Simulation summary

Formula & Space group & System & Theory & Remark & Result & experiment \\
\hline
Ga2Al2PAs3 & P1 & neutral As vacancy (site 3 of 3), 32-atom cell & DFT-PBE & doubtful: the moment doesn't fit the electron count, so bands are partly filled on this k-mesh & total magnetization of the cell 0.702 Bohr magnetons; largest on-site spin moment 0.050 Bohr magnetons & - \\
CdSn5O6 & Pm & N_O center (site 3 of 6), with 16.7% nitrogen & r2SCAN+rVV10 & - & N(E) within ~0.4 eV of EF 0.147 states/eV per atom & - \\
α-LiGaO2 & - & - & HSE06@PBE & - & theoretical minimum direct band gap 5.902 eV & LiGaO2 (Pna21): band gap = 5.2 eV \\
rhombohedral MoS2 & - & 2D form, 2-layer slab & DFT (LDA) & doubtful & electron affinity χ 4.4 eV & MoS2 (P63/mmc): electron affinity = 4 eV \\
Pb3Cd2Te5 & C2/m & - & DFT-PBEsol & - & cell parameter a 14.60 Å; b-axis length 4.430 Å; c lattice constant 10.78 Å; D_calc 8.077 g/cm^3; average nearest-neighbor distance 3.062 Å; conventional unit cell angle β 118.9 deg & - \\
rock-salt LiI & - & (0 0 1) facet, t_film = 5.9 Å & DFT-PBEsol & - & theoretical band gap Eg 4.2 eV & bulk LiI (NaCl structure, Fm-3m): band gap = 6.1 eV \\
cubic BaZrO3 & Pm-3m & Nb substituting for Zr, 25% Nb & DFT (LDA) & - & theoretical widest band gap in the vicinity of the Fermi level 2.881 eV; theoretical energy gap between occupied and unoccupied states 0.000 eV & undoped BaZrO3 (cubic perovskite, Pm-3m): band gap = 5.33 eV \\
CuPt-type In0.5Al0.5P & - & (11-20) facet, t_film = 6.0 Å & PET-MAD-S 1.6+D3(BJ) (machine-learned potential) & - & surface energy 1.0 J m-2 & - \\
Tl2VCS & P-6m2 & (11-20) facet, t_film = 3.5 Å & DFT (LDA) & doubtful: it includes the strain energy of another functional's geometry & surface energy 0.8 J m-2 & - \\
MoCoSi & F-43m & - & optB86b-vdW & - & largest on-site spin moment 0.320 Bohr magnetons & - \\
ordered Mg0.5Zn0.5O & C2/m & - & DFT-PBE & - & theoretical minimum direct band gap 2.249 eV & Mg0.5Zn0.5O (alloy, P63mc): band gap = 4.5 eV (film) \\
In4Se3S & C2/m & sheet, 2 layers & DFT (LDA) & - & E_vac − E_VBM 5.9 eV & - \\
TiSiO4 & Cmmm & B substituting for Si, 1 in 4 & DFT-PBE & - & theoretical widest band gap in the vicinity of the Fermi level 1.600 eV; theoretical energy gap between occupied and unoccupied states 0.000 eV & - \\
ordered Ge0.8Si0.2 & P-1 & neutral V_Ge center (site 4 of 4), calculated in a cell of 30 atoms & DFT-PBE & - & theoretical energy gap between occupied and unoccupied states 0.000 eV & - \\
ordered W0.5Mo0.5S0.5Se1.5 & Pmn21 & 2D form, 1 ML & DFT (LDA) & doubtful & electron affinity χ 3.9 eV & - \\
N-phase NaNbO3 & - & - & DFT-PBE & - & D_calc 4.420 g/cm^3; average nearest-neighbor distance 2.001 Å; cell parameter a 5.540 Å; c lattice constant 13.90 Å; mean separation ⟨d⟩ between sodium and its 6 closest neighbors 2.495 Å & a = 5.481, c = 13.685 Å (12 K, neutron powder diffraction); NaNbO3 (orthorhombic, Pbcm): density = 4.55 g/cm³ \\
Mo4W2C3Si3 & P321 & - & DFT-PBEsol & - & ΔHf -0.1 eV/atom & - \\
Si8C7Ge & Pm & Ga_Si center (site 1 of 8), 1 in every 16 substituted & DFT-PBE & - & substitution energy E_sub -0.2 eV & - \\
fluorite-type CoSi2 & - & (1 1 1) facet, t_film = 15.3 Å & r2SCAN+rVV10 & - & theoretical band gap Eg 0.0 eV & - \\
PdAuSn8 & C222 & (1 0 0) facet, t_film = 9.9 Å & DFT-PBE & - & average nearest-neighbor distance 2.771 Å; vertical distance between the film's topmost and bottommost nuclei 9.005 Å; closest atom–atom distance 2.712 Å & - \\
Cd5S3Se2 & R3m & - & HSE06+D3(BJ) & - & theoretical widest band gap in the vicinity of the Fermi level 1.728 eV; theoretical energy gap between occupied and unoccupied states 1.728 eV & - \\
ZrWC & P3m1 & neutral V_W center, calculated in a cell of 27 atoms & DFT-r2SCAN & - & average nearest-neighbor outward relaxation at the defect site 0.064 Å; maximum change in position of a host atom 0.085 Å & - \\
MgCd2Te3 & P3m1 & (11-20) surface, 9.3 Å film & DFT-PBE & - & surface energy 0.2 J m-2 & - \\
ordered InP0.8As0.2 & Imm2 & (1 0 0) facet, t_film = 6.4 Å & DFT-r2SCAN & doubtful: it includes the strain energy of another functional's geometry & surface energy 0.7 J m-2 & - \\